* rhombohedral MoSi2Zr [R-3m]: DFT (r2SCAN) cell volume per atom 17.4 A^3/atom
* rock salt scandium monoselenide, [110] axis strained uniaxially by +0.75%: DFT (r2SCAN) cell volume per atom 20.4 A^3/atom [observed: unstrained ScSe (Fm-3m): volume = 20.09 Å³/atom (diffraction)]
* monoclinic CaCd2P2 [C2/m]: DFT (PBEsol) cell volume per atom 21.7 A^3/atom [observed: CaCd2P2 (P-3m1): volume = 22.28 Å³/atom (diffraction)]
* rhombohedral LiNO3 (lithium nitrate) [R-3c], (0001) plane strained biaxially by +0.8%: DFT (PBEsol) cell volume per atom 9.6 A^3/atom
* rock-salt ScSb [Fm-3m]: DFT (r2SCAN) cell volume per atom 25.4 A^3/atom [observed: volume = 25.05 Å³/atom (diffraction)]
* potarite (PdHg) [P4/mmm]: SevenNet-0 (machine-learned potential) cell volume per atom 18.3 A^3/atom [observed: volume = 16.95 Å³/atom (diffraction)]
* fluorite-type cobalt disilicide, [001] axis strained uniaxially by -0.75%: PET-MAD-S 1.6 (machine-learned potential) cell volume per atom 12.4 A^3/atom [observed: unstrained CoSi2 (Fm-3m): volume = 12.87 Å³/atom (diffraction)]
* L12 Cu3Pt, under an applied pressure of 6 GPa: PET-OMAD-S (machine-learned potential) cell volume per atom 11.9 A^3/atom
* beta-mercury(II) sulfide, under an applied pressure of 2 GPa: SevenNet-0 (machine-learned potential) cell volume per atom 26.1 A^3/atom [observed: HgS (F-43m) at ambient pressure: volume = 25.05 Å³/atom (diffraction)]
* rock salt hafnium(III) nitride [Fm-3m]: BLYP cell volume per atom 12.2 A^3/atom [observed: volume = 11.53 Å³/atom (diffraction)]
* tetragonal Ga2InPSb2 [I-4m2]: DFT (r2SCAN) cell volume per atom 27.7 A^3/atom
* zinc-blende InSb [F-43m]: r2SCAN+rVV10 cell volume per atom 34.8 A^3/atom [observed: volume = 33.98 Å³/atom (diffraction)]
* tetragonal Al2As3Ga [I-4m2]: PET-OMAD-S (machine-learned potential) cell volume per atom 22.9 A^3/atom
* rock salt zirconium(IV) carbide [Fm-3m], under an applied pressure of 1.5 GPa: DFT (PBEsol) cell volume per atom 12.7 A^3/atom [observed: ZrC (Fm-3m) at ambient pressure: volume = 12.98 Å³/atom (298 K, diffraction)]
* CaAl2Si2-type BaMg2As2 [P-3m1]: PET-OMAD-S (machine-learned potential) cell volume per atom 26.5 A^3/atom
* cubic Ca4O3Se [Pm-3m]: DFT-LDA cell volume per atom 16.4 A^3/atom
* Ti2CAl MAX phase [P63/mmc]: PET-MAD-S 1.6 (machine-learned potential) cell volume per atom 13.9 A^3/atom
* half-Heusler FeSbV: DFT-LDA cell volume per atom 15.3 A^3/atom
* B2 ruthenium monoaluminide [Pm-3m]: DFT (PBEsol) cell volume per atom 13.2 A^3/atom [observed: volume = 13.39 Å³/atom (diffraction)]
* rhombohedral ordered Sc0.5Al0.5N [R-3m], (0001) plane strained biaxially by -2.4%: AM05 cell volume per atom 9.4 A^3/atom
* rhombohedral InNaSe2 [R-3m], under an applied pressure of 4 GPa: PET-OMAD-S (machine-learned potential) cell volume per atom 21.9 A^3/atom [observed: InNaSe2 (R-3m) at ambient pressure: volume = 23.79 Å³/atom (diffraction)]
* trigonal Ga3Pt2 [P-3m1]: LAK cell volume per atom 16.9 A^3/atom [observed: volume = 15.95 Å³/atom (diffraction)]
* cubic Rb (elemental rubidium) [Im-3m], under an applied pressure of 3 GPa: DFT (PBE) cell volume per atom 55.5 A^3/atom [observed: Rb (Im-3m) at ambient pressure: volume = 88.37 Å³/atom (77 K, diffraction)]
* TiCd [P4/nmm], +1% biaxial strain in the (001) plane: rev-vdW-DF2 cell volume per atom 18.8 A^3/atom [observed: unstrained TiCd (P4/nmm): volume = 18.88 Å³/atom (diffraction)]